Computed values

| compound | symmetry | system | functional | remark | result | lab value |
|---|---|---|---|---|---|---|
| CaGa4O8Zn | F-43m, no. 216 | - | LDA (VWN) | doubtful: it includes the strain energy of another functional's geometry | formation energy referenced to the Fd-3m phases of ZnGa2O4 and CaGa2O4 16.16 meV/atom | - |
| beta-Ge2Mo | I4/mmm, no. 139 | -2.4% uniaxial strain parallel to [100] | r²SCAN | without LO-TO splitting | maximum zone-center phonon frequency (no LO-TO splitting) 265 1/cm | - |
| BeSe4Zn3 | Pm, no. 6 | (010)-plane biaxial strain: +2.4% | r²SCAN | - | ΔE vs. the undeformed cell 10.07 meV/atom; avg. in-plane stress (+ = tension) 3.100 GPa | - |
| Hf3Sn2Ti | Fmm2, no. 42 | - | rev-vdW-DF2 | - | DOS within ~0.2 eV of E_F 0.437 states/eV per atom | - |
| CuMgZn2 | Cmmm, no. 65 | - | GGA-PBEsol | doubtful: it relaxed to a cell whose proportions differ from the given one's by over 8% | DOS within ~0.2 eV of E_F 0.310 states/eV per atom; mean magnitude of the group velocity on the Fermi surface 10.96 10⁵ m/s; ħω_p (directional average) 9.036 eV; ab-plane unscreened plasma frequency 9.270 eV; Drude plasma energy ħω_p along the c axis 8.550 eV; orientation-averaged ρλ product 7.467 10⁻¹⁶ Ω m² | - |
| cubic O3SrTi | Pm-3m, no. 221 | - | HSEsol | - | V/N 11.5 A^3/atom | volume = 11.91 Å³/atom (diffraction) |
| PSe2Zr2 | C2/m, no. 12 | - | HSE12s | - | theoretical band gap 0.00 eV | - |
| skippenite (Bi2Se2Te) | - | shear strain of +2.4% between the [1-100] and [11-20] directions | rVV10 | - | ΔE vs. the undeformed cell 1.495 meV/atom; shear stress component 0.625 GPa | - |
| Al3Rh2Ti | P4/mmm, no. 123 | - | vdW-DF-cx | - | ΔH_f -0.84 eV atom⁻¹ | - |
| AlNbO6Pb2 | Fm-3m, no. 225 | - | HSE | - | theoretical band gap 3.67 eV | - |
| HgMg5O6 | P-6m2, no. 187 | - | r²SCAN | - | V/N 12.4 A^3/atom | - |
| BaCaMo4O8 | Amm2 | - | HSE | - | ΔH_f -1.84 eV atom⁻¹ | - |
| BaHfO5Si | C2/c, no. 15 | - | HSE | - | theoretical band gap 5.98 eV | - |
| LaRu2 | Fd-3m | on the lattice of LaCo2 | SevenNet-0 (machine-learned potential) | without LO-TO splitting | maximum zone-center phonon frequency (no LO-TO splitting) 280 1/cm | - |
| Mg2TeSe | P4/nmm | 2 + 2 superlattice | SOGGA11-X | - | theoretical band gap 3.13 eV | - |
| GeSiTi2 | Pmma, no. 51 | - | r2SCAN+rVV10 | - | theoretical band gap 0.00 eV | - |
| Na2AgCl3 | Immm | -2% biaxial strain in the (001) plane | PET-OMat-S+D3(BJ) (machine-learned potential) | - | ΔE vs. the undeformed cell 2.910 meV/atom; avg. in-plane stress (+ = tension) -1.107 GPa | - |
| Mo3N4W | P-3m1, no. 164 | - | MACE-MPA-0 (machine-learned potential) | - | compression modulus 439 GPa | - |
| Zr2TiN | Immm | - | PET-MAD-S 1.6 (machine-learned potential) | - | compression modulus 122 GPa | - |
| Cl2IK | P63/mmc, no. 194 | - | r2SCAN+SOC | - | hole effective mass (harmonic mean over directions) 1.811 m_e | - |
| In3Al2P5 | I-4m2 | - | PET-OMAD-S (machine-learned potential) | without LO-TO splitting | maximum zone-center phonon frequency (no LO-TO splitting) 424 1/cm | - |
| GeTe | Cmcm, no. 63 | - | r2SCAN+rVV10 | - | lowest optical-branch frequency at the BZ center (negative for an imaginary mode) 16.58 1/cm | - |
| HfO6ScTa | P42nm, no. 102 | +4.5% uniaxial deformation along [100], cell otherwise fixed | r²SCAN | - | lowest optical-branch frequency at the BZ center (negative for an imaginary mode) 54.95 1/cm; mean high-frequency relative permittivity 4.652; direction-averaged n(0) 2.157 | - |
| Cu2Se3Si | Cc, no. 9 | - | LDA | - | ΔH_f -0.28 eV atom⁻¹ | - |
| Co3Mo2Ni | P-6m2, no. 187 | - | PET-OMat-S (machine-learned potential) | - | V/N 12.5 A^3/atom | - |
| CuPd | P-6m2, no. 187 | - | revTPSS | - | DOS within ~0.2 eV of E_F 0.482 states/eV per atom; mean magnitude of the group velocity on the Fermi surface 6.105 10⁵ m/s | - |
| MnTe | Cmc21, no. 36 | +2.4% uniaxial strain parallel to [100] | optB88-vdW+U | - | net magnetic moment μ 0.00 μB/atom | - |
| Ga4V2Zr | I4/mmm, no. 139 | - | r²SCAN | - | DOS within ~0.2 eV of E_F 0.334 states/eV per atom | - |
| CaCu2ScSi2 | P-3m1, no. 164 | - | HSE12 | - | theoretical band gap 0.00 eV | - |
| YScGa | P4/nmm | - | LDA | - | ΔH_f -0.51 eV atom⁻¹ | - |
| CoNi2Pd | R3m, no. 160 | (0001)-plane biaxial strain: +1.2% | GGA-PBEsol | - | lowest optical-branch frequency at the BZ center (negative for an imaginary mode) 82.30 1/cm | - |
| c-Hf3N4 | - | - | GGA-PBEsol | doubtful: two programs disagree under PBEsol | κ_l,avg (300 K) 10.03 W/(m K); average κ_L at room temperature (isotopically pure) 10.10 W/(m K) | - |